Calculated properties

| Formula | Space group | System | Functional | Remark | Result | expt. |
|---|---|---|---|---|---|---|
| PtS2Cl6 | P-1 | at 2 GPa | r2SCAN+D3(BJ) | - | volume 22.7 Å³ per atom | - |
| RbIn2TlSe4 | P-6m2, no. 187 | - | DSH+SOC | - | theoretical band gap 1.31 eV | - |
| Rb2TlSbO4 | Imm2, no. 44 | - | r2SCAN+D3(BJ)-ATM | - | formation energy -1.51 eV per atom | - |
| Cs2PbCl3I | I4mm | - | DFT (PBEsol) | - | volume 40.8 Å³ per atom | - |
| Ga2AlBN4 | P-42m, no. 111 | - | DFT-LDA | - | theoretical band gap 3.15 eV | - |
| In2GaAlP4 | Pm, no. 6 | - | GFN1-xTB (tight binding) | without LO-TO splitting | highest zone-center phonon frequency 379 cm⁻¹ | - |
| B5P2AsBi2 | C2, no. 5 | - | LC-ωPBE | - | theoretical band gap 5.69 eV | - |
| CuPb2As3 | Cc, no. 9 | -1.5% biaxial strain in the (010) plane | HSE06 hybrid DFT | - | volume 26.9 Å³ per atom | - |
| Y3AsTe2 | P-3m1, no. 164 | -0.75% biaxial strain in the (0001) plane | DFT (PBEsol) | - | density of states within about 0.2 eV of the Fermi level 0.453 states/eV per atom; energy relative to the unstrained cell 0.840 meV/atom; mean in-plane stress, positive in tension -0.693 GPa | - |
| Cs2AcLaTeS3 | Pm, no. 6 | - | MACE-MPA-0+D3(BJ) (machine-learned potential) | without LO-TO splitting | highest zone-center phonon frequency 223 cm⁻¹ | - |
| α-germanium monotelluride | - | -2.4% biaxial strain in the (10-10) plane | DFT-LDA | - | volume 24.9 Å³ per atom | unstrained GeTe (Fm-3m): volume = 27.16 Å³/atom (diffraction) |
| MgCdSSe | R3m | -2.25% biaxial strain in the (0001) plane, other dimensions held | r2SCAN meta-GGA | - | mean distance to the nearest neighbour 2.489 Å; shortest distance from S to its first shell of neighbours 2.453 Å; longest distance from S to its first shell of neighbours 2.516 Å | - |
| MgCd2ZnS3O | Pm | - | rMS-RPBEl | doubtful: it includes the strain energy of another functional's geometry | formation energy -0.89 eV per atom | - |
| MgSnF6 (magnesium hexafluorostannate) | Fm-3m, no. 225 | at 8 GPa | PET-OMat-S (machine-learned potential) | - | volume 14.6 Å³ per atom | - |
| Zr3CuAu5Al3 | Imm2, no. 44 | - | N12 | - | density of states within about 0.4 eV of the Fermi level 0.314 states/eV per atom | - |
| orthorhombic lanthanum lutetium oxide | - | -1% biaxial strain in the (001) plane | DFT (PBEsol) | - | lowest optical phonon at the zone centre (negative if imaginary) 70.27 cm⁻¹; mean electronic relative permittivity 4.800; long-wavelength refractive index (mean over directions) 2.191 | - |
| LiF2H | P63/mmc, no. 194 | - | RPA@r2SCAN | - | formation energy -2.41 eV per atom | LiF2H (R-3m): formation enthalpy = -945.3 kJ/mol (298 K) |
| Ta3NbAs4Se4 | Pm, no. 6 | - | DFT (PBEsol) | - | density of states within about 0.4 eV of the Fermi level 0.526 states/eV per atom; shear modulus (Hill average) 55.21 GPa; Young's modulus (Hill average) 144.7 GPa; Poisson's ratio (Hill average) 0.311; longitudinal speed of sound in a polycrystal 4.675 km/s; transverse speed of sound in a polycrystal 2.450 km/s | - |
| Rh3Pt | Cmmm, no. 65 | - | HSE06 hybrid DFT | - | theoretical band gap 0.00 eV | - |
| SrCaTe2 | P4/mmm, no. 123 | - | DFT (PBEsol) | - | volume 33.8 Å³ per atom | - |
| Cd5Hg2S6Se | Imm2, no. 44 | - | DFT (PBEsol) | - | bulk modulus 60 GPa | - |
| HfPdAgSn | F-43m | - | LAK | - | theoretical band gap 0.00 eV | - |
| ScPtCo2 | P4/mmm, no. 123 | at 10 GPa | AM05 | doubtful: the run may have ended in a false, metastable or unconverged electronic or spin state | density of states within about 0.2 eV of the Fermi level 1.663 states/eV per atom; mean Fermi velocity 2.215 10⁵ m/s; largest spin moment on one atom 0.000 μB | - |
| Cu2GaBTe2Se2 | C2, no. 5 | - | PBEsol+D3(BJ) | - | hole mass (harmonic mean over directions) 0.197 m_e; energy of mixing from Cu2GaBSe4 and Cu2GaBTe4 in the I-4 structure 22.75 meV/atom | - |